Calculated properties

RbAgTe in P-6m2, on the lattice of CsAgTe by GGA-PBEsol => theoretical band gap 0.23 eV
CaH4O2Br2 in C2/m by GGA-PBEsol => volume 18.6 Å³ per atom
In4N3Sb in No. 25 by mBEEF => density of states within about 0.4 eV of the Fermi level 0.160 states/eV per atom
ScAsS3Se in No. 1, on the lattice of GaAsS3Se by DD-RSH-CAM => theoretical smallest direct gap 2.774 eV
SnZnS2 in No. 5 by HSE => theoretical smallest direct gap 2.023 eV, hole mass (harmonic mean over directions) 0.478 m_e
TlCuS in No. 129 by r²SCAN+rVV10 => energy of formation -0.37 eV per atom [experimental value: formation enthalpy = -88.31 kJ/mol (298 K, EMF of cells with a Cu+ solid electrolyte)]
pyrite-type ZnO2, +3% biaxial strain in the (001) plane, other dimensions held by HSE => theoretical band gap 4.19 eV [experimental value: ZnO2 (Pa-3): band gap = 4.6 eV (nanostructure, optical absorption)]
TaSn2 in No. 140 by PET-OMat-S (machine-learned potential) => volume 22.9 Å³ per atom [experimental value: TaSn2 (Fddd): volume = 22.04 Å³/atom (diffraction)]
LuCu4In in No. 216 by PBEsol+SOC => density of states within about 0.2 eV of the Fermi level 0.113 states/eV per atom
TiMoCu2 in No. 44 by r²SCAN => density 8.174 g/cm³, mean distance to the nearest neighbour 2.638 Å, lattice constant a 3.727 Å, lattice constant b 3.734 Å, lattice constant c 7.910 Å, mean distance from the Cu site to its 12 nearest neighbours 2.691 Å
SrCo2In2 in No. 139 by r²SCAN => energy of formation 0.16 eV per atom
CaPd2 in No. 74 by SG4 => density of states within about 0.2 eV of the Fermi level 0.569 states/eV per atom
Cs2Rb2AuI2Br in No. 65 by PET-MAD-S 1.6+D3(BJ) (machine-learned potential) => energy of formation -1.55 eV per atom
K3InBr4 in I4/mmm by GGA-PBEsol => mean electron mass 0.39 electron masses
SrZnAsH in No. 156 by GGA-PBEsol => energy of formation -0.73 eV per atom
Pt2GeSi in No. 8 by WC => volume 16.8 Å³ per atom
In2AlAs2Bi in No. 44 by GGA-PBEsol (remark: without LO-TO splitting) => top optical phonon 313 cm⁻¹
MgAg2SiS4 in I-4 by r²SCAN (remark: without LO-TO splitting) => top optical phonon 497 cm⁻¹
KNaGe2H6 in No. 6 by DFT-LDA => energy of formation -0.23 eV per atom
SrZnCdGeSi in C2 by r²SCAN => volume 21.5 Å³ per atom
Li3Hg2In3Te8 in No. 81 by HSE => energy of formation -0.65 eV per atom
Ba3As2Bi in No. 189 by r²SCAN => lowest optical phonon at the zone centre (negative if imaginary) 40.13 cm⁻¹, mean lattice thermal conductivity at 300 K 0.970 W/(m K), lattice thermal conductivity across the c axis at 300 K 1.045 W/(m K), lattice thermal conductivity along the c axis at 300 K 0.820 W/(m K), mean lattice thermal conductivity at 300 K with a single isotope of each element 0.971 W/(m K)
ZnTa2O6 in No. 136, -3% uniaxial strain along [001] by r²SCAN => lowest optical phonon at the zone centre (negative if imaginary) 27.00 cm⁻¹, mean electronic relative permittivity 5.061, long-wavelength refractive index (mean over directions) 2.250, birefringence (extraordinary less ordinary index) 0.061
Y2ZrN3 in No. 164, at 16 GPa by r²SCAN+D3(BJ) => volume 12.6 Å³ per atom